MoPt2Si2Ge (space group Pmc21) was studied in DFT-r2SCAN, where its a-axis lattice constant equals 3.514 Å, its b lattice parameter equals 9.313 Å, its lattice parameter c equals 5.554 Å, its theoretical density equals 11.24 g/cc, its average nearest-neighbor distance equals 2.441 Å and its minimum nearest-neighbour distance equals 2.373 Å.

Within DFT-r2SCAN, tetragonal Ag1 Au5 Ba8 (space group I-4, #82) is found to have an a-axis lattice constant of 10.15 Å and a lattice parameter c of 10.12 Å.

Au incorporated on the Pt sublattice (next to 8 Nb and 4 Pt) in monoclinic Nb2 Pt3 (space group C2/m, #12) (1-in-21 replacement) was studied in DFT-r2SCAN, where its a-axis lattice constant equals 4.899 Å, its b lattice parameter equals 14.31 Å, its lattice parameter c equals 2.801 Å, its average distance from the impurity site to the 12 nearest atoms equals 2.885 Å and its volumetric strain based on volume per atom equals 0.387 %.

S incorporated on the B sublattice in tetragonal B2 Ta3 (space group P4/mbm, #127) (1-in-12 replacement) was studied in DFT-r2SCAN, where its a-axis lattice constant equals 6.213 Å, its lattice parameter c equals 3.303 Å, its average nearest-neighbor distance at the doped site equals 2.234 Å and its volumetric strain based on volume per atom equals 1.514 %.

Within DFT-r2SCAN, Te incorporated on the As sublattice in tetragonal As4 Be1 Ge2 Zn1 (space group I-42m, #121) (1-in-16 replacement) is found to have an a-axis lattice constant of 5.607 Å, a lattice parameter c of 10.99 Å, an average distance from the impurity site to the 4 nearest atoms of 2.614 Å and a volumetric strain based on volume per atom of 2.590 %.

Cd incorporated on the Ga sublattice (next to 4 As) in orthorhombic As3 Ga8 P3 Sb2 (space group Amm2, #38) (1-in-16 replacement) was studied in DFT-r2SCAN, where its a-axis lattice constant equals 4.009 Å, its b lattice parameter equals 8.095 Å, its lattice parameter c equals 23.11 Å, its average distance from the impurity site to the 4 nearest atoms equals 2.593 Å and its volumetric strain based on volume per atom equals 1.198 %.

Within DFT-r2SCAN, monoclinic Hg2 Se5 Zn3 (space group Cm, #8) is found to have an a-axis lattice constant of 7.157 Å, a b lattice parameter of 4.132 Å and a lattice parameter c of 17.28 Å.

Within DFT-r2SCAN, monoclinic N6 Sc1 Y5 (space group C2/m, #12) is found to have an a-axis lattice constant of 5.923 Å, a b lattice parameter of 10.26 Å and a lattice parameter c of 5.920 Å.

rhombohedral N2 Sc1 Zr1 (space group R-3m, #166) was studied in DFT-r2SCAN, where its a-axis lattice constant equals 3.211 Å, its lattice parameter c equals 15.74 Å, its theoretical density equals 5.822 g/cc, its average nearest-neighbor distance equals 2.270 Å and its minimum nearest-neighbour distance equals 2.270 Å.

Within DFT-r2SCAN, rhombohedral La2 Mg3 Zn3 (space group R3m, #160) is found to have an a-axis lattice constant of 5.066 Å, a lattice parameter c of 24.81 Å, a theoretical density of 4.939 g/cc, an average nearest-neighbor distance of 3.035 Å and a minimum nearest-neighbour distance of 2.971 Å.

triclinic Ni2 Pt1 Ru1 Si8 (space group P-1, #2) was studied in DFT-r2SCAN, where its a-axis lattice constant equals 3.900 Å, its b lattice parameter equals 6.789 Å and its lattice parameter c equals 6.819 Å.

Within DFT-r2SCAN, Sc6P2As3Sb (space group C2/m) is found to have an a-axis lattice constant of 16.91 Å, a b lattice parameter of 3.876 Å and a lattice parameter c of 7.794 Å.

Si incorporated on the Ga sublattice (site 2 of 3) in tetragonal Ga4 Ir1 Pd3 Y2 (space group P-4m2, #115) (1-in-12 replacement) was studied in DFT-r2SCAN, where its a-axis lattice constant equals 4.203 Å, its lattice parameter c equals 10.21 Å, its average distance from the impurity site to the 4 nearest atoms equals 2.426 Å and its volumetric strain based on volume per atom equals -0.536 %.

Within DFT-r2SCAN, L21 ScCu2Ga is found to have an a-axis lattice constant of 6.131 Å. Measurements on it find a = 6.158 Å (diffraction).

orthorhombic Ba1 O16 Sr11 Ti2 (space group Pmmm, #47) was studied in DFT-HSE06, where its a-axis lattice constant equals 7.066 Å, its b lattice parameter equals 7.155 Å and its lattice parameter c equals 10.08 Å.

monoclinic Ca2 Nb2 O7 (space group C2/m, #12) was studied in DFT-HSE06, where its a-axis lattice constant equals 6.749 Å, its b lattice parameter equals 9.695 Å, its lattice parameter c equals 5.482 Å, its theoretical density equals 3.567 g/cc, its average nearest-neighbor distance equals 1.930 Å and its cell angle beta (conventional cell) equals 101.1 deg. Experiment gives Ca2 Nb2 O7 (P21) a density of 4.39 g/cm³.

Within DFT-r2SCAN, hexagonal C3 Mo1 Si2 (space group P63mc, #186) is found to have an a-axis lattice constant of 3.097 Å and a lattice parameter c of 16.15 Å.

Hf incorporated on the Ta sublattice (next to 6 N) in orthorhombic C1 N5 Nb4 Ta2 (space group Pmm2, #25) (1-in-8 replacement) was studied in DFT-r2SCAN, where its a-axis lattice constant equals 2.873 Å, its b lattice parameter equals 2.973 Å, its lattice parameter c equals 15.42 Å, its average distance from the impurity site to the 6 nearest atoms equals 2.252 Å and its volumetric strain based on volume per atom equals 0.411 %.

monoclinic Ge4 Se1 Te3 (space group Pm, #6) was studied in DFT-PBEsol, where its a-axis lattice constant equals 4.188 Å, its b lattice parameter equals 4.109 Å, its lattice parameter c equals 11.72 Å, its theoretical density equals 6.197 g/cc, its average nearest-neighbor distance equals 2.739 Å and its average distance from Te to its 6 nearest neighbors equals 2.949 Å.

Within DFT-r2SCAN, Se incorporated on the Li sublattice in rhombohedral LiNbO3 (space group R3c, #161) (1-in-8 replacement) is found to have an a-axis lattice constant of 5.219 Å, a lattice parameter c of 13.78 Å, an average distance from the impurity site to the 6 nearest atoms of 2.444 Å and a volumetric strain based on volume per atom of 2.458 %.

Cd incorporated on the Ge sublattice in cubic Co7 Ge6 Hf4 (space group Im-3m, #229) (x_Cd = 16.7%) was studied in DFT-r2SCAN, where its a-axis lattice constant equals 7.841 Å, its average distance from the impurity site to the 5 nearest atoms equals 2.646 Å and its volumetric strain based on volume per atom equals 2.406 %.

trigonal Se2 Te4 Zr3 (space group P-3m1, #164) was studied in r²SCAN+D3(BJ), where its a-axis lattice constant equals 3.906 Å and its lattice parameter c equals 19.74 Å.

Ta incorporated on the Sc sublattice (13-fold site) in rhombohedral Ge2 Sc3 (space group R-3, #148) (1-in-18 replacement) was studied in DFT-r2SCAN, where its a-axis lattice constant equals 8.010 Å, its lattice parameter c equals 16.72 Å, its average distance from the impurity site to the 13 nearest atoms equals 3.041 Å and its volumetric strain based on volume per atom equals -1.304 %.

Within DFT-r2SCAN, In incorporated on the Ir sublattice in tetragonal Co1 Ge4 Ir1 (space group P4/mmm, #123) (1-in-4 replacement) is found to have an a-axis lattice constant of 4.077 Å, a lattice parameter c of 5.993 Å, an average distance from the impurity site to the 8 nearest atoms of 2.760 Å and a volumetric strain based on volume per atom of 4.183 %.